Calculated properties

[PET-OMat-S (machine-learned potential)] BaFe₂O₆Sn (space group P4/mmm): shear modulus (Hill average) = 51.90 GPa, Young's modulus (Hill average) = 138.5 GPa, elastic constant C11 = 170.7 GPa, elastic constant C12 = 134.5 GPa, elastic constant C13 = 103.8 GPa, elastic constant C33 = 234.7 GPa
[SevenNet-l3i5 (machine-learned potential)] AuAlSb4O12 (space group P2/m): shear modulus (Hill average) = 31.59 GPa, Young's modulus (Hill average) = 87.77 GPa
[PET-OMat-S (machine-learned potential)] Au₃In₂Sn₂ (space group C2/m) (remark: doubtful: it relaxed to a cell whose proportions differ from the given one's by over 8%): shear modulus (Hill average) = 6.55 GPa, Young's modulus (Hill average) = 18.85 GPa, Poisson's ratio (Hill average) = 0.438, longitudinal speed of sound in a polycrystal = 2.416 km/s, transverse speed of sound in a polycrystal = 0.803 km/s, elastic Debye temperature = 93.40 K
[PET-MAD-S 1.6 (machine-learned potential)] Al₄AsSb₃ (space group Amm2): shear modulus (Hill average) = 29.03 GPa, Young's modulus (Hill average) = 73.85 GPa, Poisson's ratio (Hill average) = 0.272, Vickers hardness (empirical estimate) = 4.383 GPa, longitudinal speed of sound in a polycrystal = 4.763 km/s, transverse speed of sound in a polycrystal = 2.665 km/s
[PET-OMat-S (machine-learned potential)] Na6CSe (space group R-3m): shear modulus (Hill average) = 4.46 GPa, Young's modulus (Hill average) = 11.61 GPa, elastic constant C11 = 30.56 GPa, elastic constant C12 = 10.22 GPa, elastic constant C13 = 5.30 GPa, elastic constant C33 = 7.38 GPa
[SevenNet-l3i5 (machine-learned potential)] Ba₂HfO₆Zr (space group P4/mmm): shear modulus (Hill average) = 93.10 GPa, Young's modulus (Hill average) = 232.2 GPa, elastic constant C11 = 298.2 GPa, elastic constant C12 = 80.55 GPa, elastic constant C13 = 80.17 GPa, elastic constant C33 = 298.1 GPa
[MACE-MPA-0 (machine-learned potential)] C₂SiTi (space group P3m1), P3m1 site ordering, fraction of unlike pairs = 38%: shear modulus (Hill average) = 60.90 GPa, Young's modulus (Hill average) = 161.9 GPa, highest zone-centre vibration of the computed cell = 700.2 cm⁻¹, energy relative to the P63mc order = 13.80 meV/atom, Poisson's ratio (Hill average) = 0.329, longitudinal speed of sound in a polycrystal = 8.264 km/s
[PET-OMAD-S (machine-learned potential)] NbTaW₂ (space group C2/m), C2/m site ordering, fraction of unlike pairs = 67%: shear modulus (Hill average) = 69.05 GPa, Young's modulus (Hill average) = 187.7 GPa, highest zone-centre vibration of the computed cell = 230.2 cm⁻¹, energy relative to the P2/m order = -7.013 meV/atom, Poisson's ratio (Hill average) = 0.359, longitudinal speed of sound in a polycrystal = 4.417 km/s
[MACE-MPA-0+D3(BJ) (machine-learned potential)] Mg2Zn3O5 (space group Imm2): shear modulus (Hill average) = 42.87 GPa, Young's modulus (Hill average) = 116.2 GPa, Poisson's ratio (Hill average) = 0.355, longitudinal speed of sound in a polycrystal = 6.531 km/s, transverse speed of sound in a polycrystal = 3.095 km/s, elastic Debye temperature = 452.2 K
[LDA] BiSbSe₂Te (space group R3m): shear modulus (Hill average) = 28.65 GPa, Young's modulus (Hill average) = 71.47 GPa, elastic constant C11 = 93.25 GPa, elastic constant C12 = 27.86 GPa, elastic constant C13 = 32.04 GPa
[GGA-PBE] willemite-II N₄Si₃ (space group I4̄3d): shear modulus (Hill average) = 149.4 GPa, Young's modulus (Hill average) = 374.2 GPa, energy relative to the P63/m structure = 99.52 meV/atom [lab value: N4Si3 (phase not stated): shear modulus = 121 GPa (ceramic, 298 K, extrapolated to zero porosity); N4Si3 (β (hexagonal), P63/m): Young's modulus = 290 GPa]
[PET-MAD-S 1.6 (machine-learned potential)] Cd₇SSeTe₅ (space group Cm): shear modulus (Hill average) = 12.89 GPa, Young's modulus (Hill average) = 34.98 GPa, Poisson's ratio (Hill average) = 0.357, longitudinal speed of sound in a polycrystal = 3.224 km/s, transverse speed of sound in a polycrystal = 1.521 km/s, elastic Debye temperature = 159.3 K
[GFN1-xTB (tight binding)] alpha-Ti (space group P6₃/mmc): shear modulus (Hill average) = 55.88 GPa, Young's modulus (Hill average) = 149.4 GPa, elastic constant C11 = 242.3 GPa, elastic constant C12 = 118.9 GPa, elastic constant C13 = 106.1 GPa, elastic constant C33 = 227.6 GPa [lab value: shear modulus = 43.8 GPa (293 K, isotropic aggregate), Young's modulus = 120 GPa (polycrystal, 99.4 wt.% purity), C11 = 160 GPa (single crystal), C12 = 92 GPa (α, hexagonal close-packed, single crystal, 298 K, adiabatic), C13 = 69 GPa (hcp, single crystal, 298 K), C33 = 181 GPa (hcp alpha, single crystal, ultrasonic)]
[PET-OMat-S+D3(BJ) (machine-learned potential)] WMo3S8 (space group Cmcm): shear modulus (Hill average) = 36.82 GPa, Young's modulus (Hill average) = 91.86 GPa, highest zone-centre vibration of the computed cell = 459.0 cm⁻¹, energy relative to the Pmm2 order = -0.085 meV/atom, Poisson's ratio (Hill average) = 0.247
[RPBE] GeSi (space group P6̄m2): shear modulus (Hill average) = 52.37 GPa, Young's modulus (Hill average) = 125.8 GPa, elastic constant C11 = 145.6 GPa, elastic constant C12 = 39.25 GPa, elastic constant C13 = 24.54 GPa
[SevenNet-l3i5 (machine-learned potential)] NiPd₂Si₆ (space group Immm): shear modulus (Hill average) = 12.60 GPa, Young's modulus (Hill average) = 36.71 GPa
[PET-OMat-S (machine-learned potential)] AlIn₃Ni₂ (space group Cmmm): shear modulus (Hill average) = 32.85 GPa, Young's modulus (Hill average) = 86.77 GPa, Poisson's ratio (Hill average) = 0.321, longitudinal speed of sound in a polycrystal = 4.173 km/s, transverse speed of sound in a polycrystal = 2.144 km/s, elastic Debye temperature = 268.2 K
[PET-MAD-S 1.6 (machine-learned potential)] BaAlSn (space group P-6m2), on the lattice of BaAlGe: shear modulus (Hill average) = 37.42 GPa, Young's modulus (Hill average) = 95.63 GPa, elastic constant C11 = 145.2 GPa, elastic constant C12 = 73.34 GPa, elastic constant C13 = 38.49 GPa, elastic constant C33 = 88.96 GPa
[rev-vdW-DF2] TlI (space group Cmcm): shear modulus (Hill average) = 7.39 GPa, Young's modulus (Hill average) = 19.27 GPa, Poisson's ratio (Hill average) = 0.305
[MACE-MPA-0 (machine-learned potential)] α-cristobalite O₂Si (space group P4₁2₁2): shear modulus (Hill average) = 40.27 GPa, Young's modulus (Hill average) = 68.05 GPa, energy relative to the P3221 structure = -8.87 meV/atom, Poisson's ratio (Hill average) = -0.155, longitudinal speed of sound in a polycrystal = 5.754 km/s, transverse speed of sound in a polycrystal = 4.333 km/s [lab value: shear modulus = 39.1 GPa (α-cristobalite, 298 K, isotropic average), Young's modulus = 65.2 GPa (Hill average of Brillouin-scattering elastic constants), Poisson's ratio = -0.166 (low cristobalite); O2Si (amorphous, fused quartz): transverse speed of sound = 3.74 km/s (298 K, Brillouin scattering); O2Si (amorphous, fused silica): longitudinal speed of sound = 6000 m/s (298 K, approximate typical value)]
[SevenNet-0 (machine-learned potential)] AlCuTe₂ (space group P3m1): shear modulus (Hill average) = 15.63 GPa, Young's modulus (Hill average) = 42.33 GPa, elastic constant C11 = 71.59 GPa, elastic constant C12 = 42.76 GPa, elastic constant C13 = 32.10 GPa, elastic constant C33 = 79.27 GPa
[PET-OMAD-S+D3(BJ) (machine-learned potential)] Ga₃P₂Sb (space group P3m1): shear modulus (Hill average) = 35.79 GPa, Young's modulus (Hill average) = 91.87 GPa, elastic constant C11 = 121.5 GPa, elastic constant C12 = 47.71 GPa, elastic constant C13 = 38.04 GPa, elastic constant C33 = 146.4 GPa
[PET-OMAD-S (machine-learned potential)] AlC₂V (space group P3m1): shear modulus (Hill average) = 68.59 GPa, Young's modulus (Hill average) = 183.4 GPa, elastic constant C11 = 299.0 GPa, elastic constant C12 = 217.0 GPa, elastic constant C13 = 91.50 GPa, elastic constant C33 = 310.5 GPa
[SevenNet-0 (machine-learned potential)] AuPd₅Sn₂ (space group Amm2): shear modulus (Hill average) = 16.49 GPa, Young's modulus (Hill average) = 47.50 GPa, Poisson's ratio (Hill average) = 0.441, longitudinal speed of sound in a polycrystal = 3.630 km/s, transverse speed of sound in a polycrystal = 1.183 km/s, elastic Debye temperature = 155.8 K